According to GGA-PBEsol, Hg<sub>3</sub>Mg<sub>3</sub>S<sub>4</sub>Se<sub>2</sub> (P3m1) has a lowest q = 0 optical phonon frequency ν<sub>opt</sub> (minus sign if imaginary) of 18.05 cm-1. At the SevenNet-l3i5 (machine-learned potential) level, ZrMn6GaPb5 (P-6m2) (remark: not the ground state) shows an atomic volume of 19.0 Å³/atom. At the G0W0+BSE level, C<sub>2</sub>N<sub>2</sub> (Pbca) (+2% biaxial strain parallel to (001)) shows a binding energy E<sub>b</sub> of the lowest-energy direct exciton of 4.095 eV, an E<sub>opt</sub> (first bright exciton) of 6.530 eV and a refractive index at λ = 589 nm from the Bethe–Salpeter equation of 1.512. In experiments on C2N2 (Pbca), the refractive index is 1.462 (film, at 670 nm, 100 K, two-laser interferometry). At the GGA-PBEsol level, FeRu<sub>2</sub>LaO<sub>6</sub> (R3) (-2.4% biaxial strain parallel to (0001)) shows a net magnetization of 0.30 μB per atom. At the GGA-PBEsol level, PtCo<sub>2</sub>Fe<sub>5</sub> (R3m) shows a heat of formation of 0.00 eV/atom. At the r²SCAN level, Tl<sub>3</sub>SeO<sub>4</sub>F (I4/mcm) (uniaxial strain ∥ [001]: -1.2%) shows a lattice parameter along the a axis of 7.585 angstrom, a c-axis lattice parameter of 11.69 angstrom, a mass density of 7.655 g/cc, a mean nearest-neighbor separation of 2.159 angstrom, a shortest O–X distance (X in the first shell) of 1.661 angstrom and a first-shell O bond distance (max.) of 1.661 angstrom. At the GGA-PBEsol level, Sn4Si3 (R3m) shows an atomic volume of 28.0 Å³/atom. According to GGA-PBEsol, Ni<sub>5</sub>Pd<sub>2</sub>Fe (I4/mmm) (at a pressure of 1.5 GPa) has an atomic volume of 11.5 Å³/atom. At the r²SCAN level, Bi<sub>2</sub>CdK<sub>2</sub>Rb<sub>2</sub> (R-3m) (+2% biaxial strain parallel to (10-10)) shows an energy difference ΔE with respect to the unstrained lattice of 2.820 meV atom⁻¹ and an average in-plane stress (tensile positive) of 0.481 GPa. At the HSEsol level, Fe<sub>2</sub>Si<sub>8</sub>As<sub>3</sub>P<sub>5</sub> (P1) (P1 atomic arrangement with 42% mixed pairs) (remark: doubtful: it includes the strain energy of another functional's geometry) shows an energy relative to the P1 ordering with 58% unlike pairs of -0.091 meV atom⁻¹. According to GGA-PBEsol, Ti2Ni2Zn3 (C2/m) has an atomic volume of 13.5 Å³/atom. According to HISS, NiTa<sub>3</sub>W<sub>2</sub> (Cm) (same cell size and shape as W<sub>2</sub>Mo<sub>3</sub>Ni) has a density of states within about 0.2 eV of the Fermi energy of 0.558 states/eV per atom. According to GGA-PBEsol, Ga<sub>6</sub>AuCa (P4/mmm) (-3% biaxial strain parallel to (001)) has an energy difference ΔE with respect to the unstrained lattice of 1.919 meV atom⁻¹ and an average in-plane stress (tensile positive) of -0.982 GPa. According to EAM (force field), PdPtNi<sub>6</sub> (Fm-3m) has an isotropic aggregate V<sub>P</sub> of 4.966 km/s, a transverse wave speed c<sub>T</sub> in a polycrystalline solid of 2.433 km/s and a θ<sub>D</sub>^el of 358.6 K. According to r²SCAN, ordered Hf<sub>0.5</sub>Ti<sub>2.5</sub>Sn<sub>2</sub> (P4/m) has a density of states within about 0.2 eV of the Fermi energy of 0.840 states/eV per atom. According to LDA, IrBa<sub>2</sub>N<sub>6</sub> (Fm-3m) has a density of states within about 0.2 eV of the Fermi energy of 1.233 states/eV per atom. According to r²SCAN, ordered Ga<sub>0.8</sub>Al<sub>0.2</sub>Sb (Cm) (uniaxial strain ∥ [0001]: -0.75%) has a lattice parameter along the a axis of 7.541 angstrom, a lattice constant b of 4.354 angstrom, a c-axis lattice parameter of 17.76 angstrom, a mass density of 5.262 g/cc, a mean nearest-neighbor separation of 2.649 angstrom and a shortest Ga–X distance (X in the first shell) of 2.643 angstrom. According to r²SCAN, NbZr<sub>2</sub>CrN<sub>4</sub> (C2/m) has a density of states within about 0.2 eV of the Fermi energy of 0.393 states/eV per atom, a spin polarization near the Fermi level of 17.66 % and a maximum local spin moment of 2.423 μ_B. According to LDA, K2NiF4-type NiLa<sub>2</sub>O<sub>4</sub> has a net magnetization of 0.00 μB per atom. According to PBEsol+DMFT, HfFeCoSi (P4222) has a largest paramagnetic-state d-shell local moment at long times of 0.314 μ_B, a highest instantaneous on-site magnetic moment of the d electrons of 1.687 μ_B and a ratio of the quasiparticle effective mass to the band mass of 1.468. According to r²SCAN, V3Cr3Ge2 (R32) has an atomic volume of 12.4 Å³/atom. According to r2SCAN+D3(BJ), ordered GaSe<sub>0.75</sub>S<sub>0.25</sub> (P6<sub>3</sub>mc) (uniaxial strain ∥ [1-100]: +2.4%) has a calculated energy band gap of 1.30 eV. According to SCAN0, Sr<sub>2</sub>SH<sub>2</sub> (I4/mmm) has an absorption edge at α = 10 μm⁻¹ of 5.404 eV, a R at 589 nm of 10.97 %, a real refractive index (589 nm) of 1.991, an imaginary part of the refractive index at 589 nm of 0.000, a real refractive index (193 nm) of 2.773 and an imaginary part of the refractive index at 193 nm of 0.694. At the r2SCAN50 level, Cu<sub>3</sub>TlSe<sub>2</sub> (C2/m) (+1.5% biaxial strain parallel to (001)) shows a calculated energy band gap of 3.49 eV.